compound & symmetry & experiment & theory & atomic volume [A^3/atom] \\
\hline
orthorhombic Ca$_2$GeO$_4$ & Pnma & volume = 14.46 Å³/atom (295 K, diffraction) & r2SCANh & 14.4 \\
cubic TiW$_3$ & Fm$\bar{3}$m & - & r2SCAN & 15.8 \\
monoclinic ZrWO$_4$ & P2/c & - & r2SCAN+U & 12.2 \\
Mg2ZnTe3 & Imm2 & - & r2SCAN+rVV10 & 31.6 \\
monoclinic Nd$_2$C$_2$S & C2/c & - & HSE06 & 19.3 \\
tetragonal Ir$_2$AgGa & P4/mmm & - & r2SCAN & 14.8 \\
tetragonal Ti$_2$GeH & I4/mcm & - & r2SCAN & 12.5 \\
Ca3Al4O9 & Cmm2 & - & HSE06 & 12.6 \\
MgHgTe2 & P-4m2 & - & r2SCAN+rVV10 & 34.0 \\
Ga4Al2O9 & C2/m & - & HSE06 & 10.1 \\
monoclinic CdAl$_4$P$_4$Se & Cm & - & r2SCANh & 21.7 \\
Ta3O7F & Cmmm & - & r2SCANh & 12.0 \\
Ti3N2 & C2/m & - & r2SCAN & 11.3 \\
Zr3ZnN & Cmcm & - & r2SCAN & 17.1 \\
rhombohedral Zr$_2$Zn$_3$Al & R$\bar{3}$m & - & PBEsol & 16.4 \\
tetragonal Tb$_2$Fe$_3$Si$_5$ & P4/mnc & - & r2SCAN & 14.7 \\